Compound  Space group  Case  Theory  Remark  Result  observed
Sn2Ca2Se3S  I4/mmm, #139  -  DFT-r2SCAN  -  Debye temperature (elastic) 286.6 K  -
Pb8SeSTe6  P-1, #2  -  GFN1-xTB (tight binding)  -  mean atomic volume 28.5 Å^3/atom  -
CsRbTe (cesium rubidium telluride)  P4/nmm, #129  Rb_Cs^{0} defect, 24-atom cell, from the pure elements  DFT-PBEsol  -  ΔEf 0.10 eV  -
Li2CoCrO4  P2/m  Fe substituting for Co, 1 in 8  DFT-HSE06  -  calculated maximum gap around the Fermi energy 2.967 eV; calculated HOMO-LUMO gap 2.967 eV; total magnetic moment per cell 5 Bohr magnetons; largest on-site spin moment 4.159 Bohr magnetons  -
wolframite-type scandium tantalate  -  -  GW (G0W0 from r2SCAN)  -  calculated band gap 6.10 eV  -
BiAu2Pt2Ba2AsSb2  Pm, #6  -  DFT-r2SCAN  -  reflectance at 589 nm 45.99 %; real refractive index (589 nm) 2.790; imaginary part of the refractive index at 589 nm 2.510; real refractive index (193 nm) 1.521; imaginary part of the refractive index at 193 nm 1.957  -
Ta-Al compound Ta2Al3  Fdd2, #43  (100) face, 6.8 Å film  DFT-r2SCAN  -  E_vac − EF 4.20 eV  -
V-Rh compound VRh5  -  (010)-oriented slab, about 11 Å thick  PBEsol+DMFT  -  highest long-lived on-site d-electron moment in the paramagnetic (PM) phase 0.113 Bohr magnetons; largest instantaneous d-shell moment m_inst 1.814 Bohr magnetons; quasiparticle mass enhancement factor m*/mb 1.206  -
Rh-Cu-Zn compound Rh2Cu2Zn3  R-3m, #166  (0001) face, 12.0 Å film  r2SCAN+SOC  -  calculated band gap 0.00 eV  -
FrAuSe  Cmcm  neutral Au vacancy, 24-atom cell  DFT (LDA)  doubtful: the moment doesn't fit the electron count, so bands are partly filled on this k-mesh  total magnetic moment per cell 0.617 Bohr magnetons; largest on-site spin moment 0.068 Bohr magnetons  -
Zr-Ir-Zn compound ZrIr2Zn  Fm-3m, #225  -  DFT-PBEsol  -  mean density of states in a window of roughly ±0.4 eV centred on EF 0.216 states/eV per atom  -
MgCaTe2O8  P-3m1, #164  -  HSE06+BSE  -  lowest direct exciton binding energy 1.487 eV; optical gap (lowest bright exciton) 3.178 eV  -
ordered Sc0.2In0.8N  Cm, #8  Vac_N^{0} defect (site 2 of 5), 30-atom cell  vdW-DF2  doubtful: the moment doesn't fit the electron count, so bands are partly filled on this k-mesh  total magnetic moment per cell 0.778 Bohr magnetons; largest on-site spin moment 0.105 Bohr magnetons  -
Fe-Zn compound Fe4Zn3  I4/mmm, #139  (101) face, 8.6 Å film  DFT-PBEsol  -  calculated band gap 0.00 eV  -
Sc-Ru-Bi compound Sc2RuBi  P4/mmm, #123  (110) face, 4.6 Å film  DFT (LDA)  -  E_vac − EF 4.25 eV  -
CeYRh2P2 (cerium yttrium rhodium phosphide)  Pc, #7  -  optB88-vdW  -  mean density of states in a window of roughly ±0.4 eV centred on EF 1.650 states/eV per atom  -
Pd-Sn-Bi compound Pd12Sn3Bi  P4/mmm, #123  Vac_Pd^{0} defect (site 1 of 5), 32-atom cell  r2SCAN+SOC  -  mean density of states in a window of roughly ±0.4 eV centred on EF 0.318 states/eV per atom  -
Ti2Al  P63/mmc  (10-10) surface, 11.7 Å film  DFT (LDA)  doubtful: it includes the strain energy of another functional's geometry  E_surf 2.53 J/m²  -
Y2CS  R-3m, #166  S_i^{0} defect, 28-atom cell, from the pure elements  optB88-vdW  doubtful: it includes the strain energy of another functional's geometry  ΔEf 1.27 eV  -
Li5CuO4 (lithium copper oxide)  C2/m, #12  -  GW (G0W0 from r2SCAN)  -  strong optical absorption onset E_onset at 10 μm⁻¹ 3.855 eV; reflectance at 589 nm 10.90 %; real refractive index (589 nm) 1.986; imaginary part of the refractive index at 589 nm 0.000; real refractive index (193 nm) 1.792; imaginary part of the refractive index at 193 nm 1.048  -
CaSrBa2Li4P4  C2/m, #12  -  DFT (LDA)  doubtful  electron band mass 0.44 mₑ  -
Ti-Mo-Cu compound Ti5MoCu2  I4/mmm, #139  (100) face, 8.9 Å film  EAM (force field)  -  E_surf 1.56 J/m²  -
AlB2-type CrB2  P6/mmm  -  r2SCAN+SOC  -  mean density of states in a window of roughly ±0.4 eV centred on EF 0.403 states/eV per atom; largest on-site spin moment 2.138 Bohr magnetons; maximum absolute site-resolved orbital moment m_orb 0.011 Bohr magnetons  ordered moment 0.5 μB (hexagonal C32 (AlB2-type), single crystal, for Cr, neutron scattering)
Mo-Pt-Cu compound MoPt3Cu2  P4/mmm, #123  (101) face, 10.7 Å film  vdW-DF  -  E_vac − EF 4.93 eV  -
V-W-Cr compound V5W2Cr  I4/mmm, #139  (100) face, 8.5 Å film  DFT-PBEsol  -  mean density of states in a window of roughly ±0.2 eV centred on EF 1.142 states/eV per atom  -
Al2NP  Pmc2_1, #26  -  PET-OMAD-S+D3(BJ) (machine-learned potential)  -  enthalpy of formation -0.86 eV atom⁻¹  -
Mn-Co-Pt-Ni compound MnCoPt2Ni2  P2/m, #10  (001) face, 19.0 Å film  DFT-PBEsol  -  magnetic moment 1.16 μB/atom  -
Ga2In2STe3  Cm, #8  -  vdW-DF-C09  -  calculated band gap 0.00 eV  -
Ca2Pb (dicalcium plumbide)  Pnma, #62  Cu_i^{0} defect, 24-atom cell  DFT-r2SCAN  -  calculated HOMO-LUMO gap 0.000 eV  -
MnFeSi (manganese iron silicide)  P-62m, #189  -  DFT-PBEsol  -  C13 170.6 GPa; C33 194.4 GPa; C44 135.2 GPa; largest on-site spin moment 2.623 Bohr magnetons; Voigt-Reuss-Hill Poisson ratio ν_VRH 0.314; aggregate compressional wave velocity VP 6.735 km s⁻¹  -
CoTeI  P2_1/m, #11  atomically thin sheet, 2 layers  r2SCAN+rVV10  -  conduction band minimum below the vacuum level 4.30 eV  -
Sr-La-Au compound SrLaAu3  Cmcm, #63  (001) face, 9.1 Å film  DFT-PBEsol  -  E_surf 0.94 J/m²  -